Computed values

Q: What does LAK give for GePt2Si [Pmc2_1] (ε_[010] = +0.75%, uniaxial)?
A: The DOS within ~0.4 eV of EF is 0.226 states/eV per atom.

Task: estimate the rev-vdW-DF2 result for BiFLiN [P3m1].
Answer: formation enthalpy -1.08 eV/atom

Task: estimate the PET-OMat-S (machine-learned potential) result for CrZrHfN3 [P3m1].
Answer: bulk modulus B0 216 GPa

Task: estimate the LDA result for tetragonal perovskite O3RbTa.
Answer: isotropic shear modulus μ (Hill approximation) 122.5 GPa, E_Hill 303.1 GPa, relative energy vs. the Amm2 polymorph 0.02 meV per atom, VRH Poisson's ratio 0.237 and longitudinal sound speed in the polycrystalline material 6.583 km/s

Task: estimate the GGA-PBE result for CoSrTl4 [Cmcm].
Answer: calculated gap between occupied and unoccupied bands at the sampled k-points (may overestimate the band gap, reported as 0 below 0.1 eV) 0.00 eV

Task: estimate the r²SCAN result for GeSc2Se2Te2 [I-4m2] ((001) in-plane biaxial strain of -3.6%).
Answer: volume 24.6 Å^3/atom

Q: What does r²SCAN give for AlGaTi2 [P4/mmm] ((001) in-plane biaxial strain of +0.75%)?
A: The volume is 15.9 Å^3/atom.

Q: What does revPBE give for Al2AsP [R3m]?
A: The me* is 0.33 mₑ.

Q: What does RPBE give for hcp Sr?
A: The volume is 59.0 Å^3/atom.
As measured, Sr (Fm-3m) has a volume of 56.32 Å³/atom (diffraction).

Task: estimate the Stillinger-Weber (force field) result for Cd6S3SeTe2 [P3m1] (ε_[11-20] = +1.5%, uniaxial).
Answer: strain energy Es 1.366 meV per atom and uniaxial stress (tension positive) 1.062 GPa

Task: estimate the PBE0 result for FeNa2O3 [Cmc2_1].
Answer: highest spin moment of any atom 3.282 μ_B

Q: What does SCAN give for ScInN2 [P3m1]?
A: The me* is 0.21 mₑ.

Task: estimate the GGA-PBE result for N8Pb3Si3 [P-6] (remark: doubtful: the gap is so narrow that the bands may be crossed or inverted).
Answer: calculated minimum vertical band gap 0.047 eV

Q: What does HSE06 give for an atomically thin sheet of InScTe3?
A: The calculated minimum vertical band gap is 1.122 eV.

Q: What does GGA-PBE give for Al9MnWZn [P-6m2]?
A: The calculated VBM–CBM gap is 0.00 eV.

Task: estimate the GGA-PBEsol result for HfO2 [P4_2/nmc] (remark: doubtful).
Answer: static dielectric constant ε0 61.4
Measurements on HfO2 (phase not stated) find a static permittivity of 25 (bulk value).

Task: estimate the PET-OMat-S (machine-learned potential) result for TiO2(B) [C2/m] (+0.8% biaxial strain in the (001) plane).
Answer: volume 12.3 Å^3/atom
In experiments on unstrained TiO2 (P42/mnm), the volume is 10.41 Å³/atom (diffraction).

Task: estimate the GGA-PBE result for CdZn4Se5 [I-4m2] (+1.6% uniaxial strain along [110], other dimensions held).
Answer: strain energy Es 1.195 meV per atom and uniaxial stress (tension positive) 1.156 GPa

Q: What does PET-OMat-S (machine-learned potential) give for PdNiSi2 [P21/m] (+4.5% biaxial strain in the (001) plane)?
A: The strain energy Es is 29.85 meV per atom and the mean biaxial stress (tension positive) is 7.344 GPa.

Task: estimate the GW (G0W0@PBE) result for NbO4Y [P-4m2] (under 8 GPa).
Answer: calculated minimum vertical band gap 3.180 eV
Experimentally, NbO4Y (C2/c) has an optical gap of 4.4 eV (at an unstated temperature, from Tauc plots of transmittance, on a single crystal).

Q: What does r2SCAN+rVV10 give for BiO6Sr2Ta [P4/mmm]?
A: The DOS within ~0.2 eV of EF is 0.097 states/eV per atom.

Task: estimate the GGA-PBE result for MgCr4O8 [F-43m] (+0.5% biaxial strain in the (001) plane).
Answer: crystal density 4.109 g cm⁻³, ⟨dNN⟩ 1.949 Å, shortest O–neighbor distance in the first coordination shell 1.928 Å, longest O bond length in the first coordination shell 2.009 Å and lattice strain perpendicular to the (001) planes -0.537 %

Task: estimate the GGA-PBEsol result for Na6LiAgS4 [C2/m].
Answer: unit-cell parameter a 14.05 Å, b lattice parameter 6.800 Å, c-axis length 6.384 Å, crystal density 2.311 g cm⁻³, ⟨dNN⟩ 2.545 Å and β angle of the conventional unit cell 116.1 °

Task: estimate the PET-OMAD-S (machine-learned potential) result for Li2BaI4 [P-42m].
Answer: volume 44.1 Å^3/atom